DFT results

At the DFT-PBE level, Hg_{In} (next to 3 As and 1 P) in monoclinic ordered InP0.4As0.6 (space group Cm) (1-in-15 replacement) shows a lattice constant a of 7.447 Å, a lattice constant b of 21.59 Å, a lattice constant c of 4.296 Å, a mean distance from the doped site to its 4 nearest neighbours of 2.638 Å and a change in volume per atom of -0.164 %. Measurements on CoGe (P213) find a = 4.631 Å (cubic B20 (FeSi type), powder, earlier published value). Measurements on CoGe (Ni3Sn4 type, C2/m) find a density of 8.24 g/cm³ (pycnometric). According to DFT-PBEsol, B20 CoGe has a lattice constant a of 4.575 Å, a density of 9.123 g/cm³, a mean distance to the nearest neighbour of 2.365 Å and a shortest distance between two atoms of 2.365 Å. According to DFT-r2SCAN, Li_{Zn} in rhombohedral ordered Mg0.5Zn0.5O (space group R-3m) (1-in-8 replacement) has a lattice constant a of 2.983 Å, a lattice constant c of 29.26 Å, a mean distance from the doped site to its 6 nearest neighbours of 2.144 Å and a change in volume per atom of -1.204 %. Measurements on BaPd2As2 (I4/mmm) find a = 4.489, c = 10.322 Å (ThCr2Si2-type tetragonal, single crystal, 300 K, powder X-ray diffraction). According to DFT-PBE, ThCr2Si2-type BaPd2As2 has a lattice constant a of 4.523 Å, a lattice constant c of 10.64 Å, a density of 7.627 g/cm³, a mean distance to the nearest neighbour of 2.769 Å and a shortest distance between two atoms of 2.589 Å. At the DFT-PBEsol level, rhombohedral silver telluride (Ag4Te3) (space group R-3m) shows a lattice constant a of 4.188 Å, a lattice constant c of 32.43 Å, a density of 8.235 g/cm³, a mean distance to the nearest neighbour of 2.846 Å and a shortest distance between two atoms of 2.799 Å. At the DFT-PBEsol level, Sn_{Si} in rhombohedral ZnSiSb2 (space group R3m) (1-in-13 replacement) shows a lattice constant a of 4.283 Å, a lattice constant c of 20.79 Å, a mean distance from the doped site to its 4 nearest neighbours of 2.862 Å and a change in volume per atom of 0.941 %. According to DFT-r2SCAN, Al substituting for Si (next to 2 Si, 3 Ti and 4 Zr) in ZrTiSi2 (space group Pmn21) (1 in 16) has a lattice constant a of 3.724 Å, a lattice constant b of 6.768 Å, a lattice constant c of 5.189 Å, a mean distance from the doped site to its 9 nearest neighbours of 2.691 Å and a change in volume per atom of 0.793 %. At the DFT-PBE level, S_{P} in tetragonal lithium copper phosphide (LiCu2P2) (space group I4/mmm) (25% S-doped) shows a lattice constant a of 3.962 Å, a lattice constant c of 9.593 Å, a mean distance from the doped site to its 5 nearest neighbours of 2.425 Å and a change in volume per atom of 3.037 %. At the DFT-r2SCAN level, rhombohedral ordered InP0.5As0.5 (space group R3m) shows a lattice constant a of 4.247 Å, a lattice constant c of 41.63 Å, a density of 5.141 g/cm³, a mean distance to the nearest neighbour of 2.586 Å and a shortest distance between two atoms of 2.559 Å. Experiment gives DyGa2 (P6/mmm) a = 4.206 Å (AlB2 type). At the DFT-PBE level, hexagonal intermetallic DyGa2 (space group P6/mmm) shows a lattice constant a of 4.254 Å, a lattice constant c of 4.178 Å, a density of 7.658 g/cm³, a mean distance to the nearest neighbour of 2.712 Å and a shortest distance between two atoms of 2.456 Å. At the DFT-PBE level, Hf2Zr3N5 (space group C2/m) shows a lattice constant a of 5.603 Å, a lattice constant b of 3.237 Å and a lattice constant c of 13.34 Å. According to DFT-PBEsol, In substituting for Hg in HgMgSeTe (space group R3m) (25% In) has a lattice constant a of 4.437 Å, a lattice constant c of 21.81 Å, a mean distance from the doped site to its 4 nearest neighbours of 2.798 Å and a change in volume per atom of 1.697 %. According to DFT-PBEsol, triclinic ordered Si0.5Ge0.5 (space group P1) has a lattice constant a of 6.461 Å, a lattice constant b of 6.774 Å and a lattice constant c of 6.776 Å. According to DFT-PBE, C_{N} (site 1 of 2) in beta-Ge3N4 (1-in-16 replacement) has a lattice constant a of 8.185 Å, a lattice constant c of 3.107 Å, a mean distance from the doped site to its 3 nearest neighbours of 1.917 Å and a change in volume per atom of 1.242 %. Experiment gives BN (P63mc) a = 2.553, c = 4.228 Å (wurtzite, XRD). At the DFT-PBEsol level, w-BN shows a lattice constant a of 2.541 Å and a lattice constant c of 4.203 Å. According to DFT-PBE, Cs2CaZnBr6 (space group Fm-3m) has a lattice constant a of 11.13 Å, a density of 4.101 g/cm³, a mean distance to the nearest neighbour of 2.942 Å and a mean distance from Cs to its 12 nearest neighbours of 3.936 Å.